Ba4PdO6 (space group R-3c)
functional: r²SCAN
bulk modulus: 84 GPa

Sr$_2$BiVO$_6$ (space group Cmc2$_1$)
functional: HSE06 (on a learned potential's structures, which DFT didn't relax again where its forces were small, with any size correction from that potential's own relaxations, and in HSE06's lattice)
migration barrier for interstitial Cu along the easiest path, by HSE06: 0.216 eV

Cu$_2$SnTe$_2$S (space group Cmc2$_1$)
functional: HSE06+D3
theoretical least direct gap: 0.67 eV
theoretical band gap with spin-orbit coupling: 0.52 eV
density: 6.02 g/cm³
energy above competing phases: 44 meV/atom

Sc$_2$FeIr$_5$B$_2$ (space group P4/mbm)
functional: r²SCAN
bulk modulus: 251 GPa

Sc3S (space group Cmcm)
functional: r2SCAN+rVV10
density: 3.50 g/cm³
energy above competing phases: 64 meV/atom
cohesive energy: 4.95 eV/atom
states at Fermi level: 0.68 per eV per atom

Dy$_2$SbSe (space group Pmmn)
functional: r2SCAN+rVV10
remark: 4f levels left out
theoretical band gap: 0.0 eV

(100) orthoferrite TmFeO$_3$ surface, on: anion
functional: r2SCAN+U
adsorption energy of H on an anion: -0.88 eV

KTi4S8 (space group R-3m)
functional: r²SCAN
formation energy: -1.6 eV/atom

SrNi$_2$Al$_9$ (space group P6/mmm)
functional: r2SCAN, from the Fermi surface
mean plasma frequency: 4.23 eV

Ba$_3$Ag$_4$As$_4$ (space group Immm), element: Ag
functional: r2SCAN, harmonic
lowest optical phonon at Γ (negative if imaginary) by r2SCAN: 26 cm⁻¹
highest phonon at Γ without the LO shift by r2SCAN: 210 cm⁻¹
lowest phonon among the waves that double the cell (negative if imaginary) by r2SCAN: -11 cm⁻¹
most imaginary phonon (negative, or 0 if there is none) by r2SCAN: -11 cm⁻¹
top of the phonon spectrum by r2SCAN: 210 cm⁻¹

(112) TiNiSi-type NbOsSi surface
functional: r²SCAN
work function: 4.7 eV

Na7Sr8Mn8FeH48 (space group P1)
functional: r²SCAN
formation energy: -0.3 eV/atom

BaSr$_2$O$_3$ (space group P$\bar{3}$m1)
functional: r²SCAN
magnetic moment: 0.0 μB/atom

Ca$_6$Ag$_2$Hg (space group Immm)
functional: r²SCAN
shear modulus: 13 GPa
Young's modulus: 33 GPa

ZnBe$_2$Se$_3$ (space group Cc)
functional: DD-r2SCANH with spin-orbit coupling
theoretical band gap: 3.9 eV

Ru2Ir (space group I4/mmm)
functional: r²SCAN
magnetic moment: 0.0 μB/atom

Zr$_3$Pd$_{12}$Cd (space group P4/mmm)
functional: r²SCAN
volume: 16 Å³/atom

Ag$_8$Cu$_8$Hg$_8$FeGe$_7$S$_{32}$ (space group I$\bar{4}$)
functional: r²SCAN
formation energy: -0.3 eV/atom

Sr$_2$BiV$_3$O$_{11}$ (space group P$\bar{1}$)
functional: r²SCAN
magnetic moment: 0.0 μB/atom

LaVO4 (space group P21/c)
functional: r2SCAN+rVV10
volume: 14 Å³/atom
experiment: volume 13.90 Å³/atom (293 K, diffraction)

(010) Ni$_2$GaS$_3$ surface (space group Pnma)
functional: r²SCAN
surface energy: 0.5 J/m2

Mg$_3$NF$_3$ (space group Pm$\bar{3}$m)
functional: HSE06
theoretical band gap: 5.3 eV

Ni2ZnGe2 (space group P-3m1)
functional: r²SCAN
shear modulus: 57 GPa
Young's modulus: 151 GPa

CdBe$_4$Te$_5$ (space group I$\bar{4}$m2)
functional: HSE06
theoretical least direct gap: 2.48 eV
theoretical band gap with spin-orbit coupling: 2.20 eV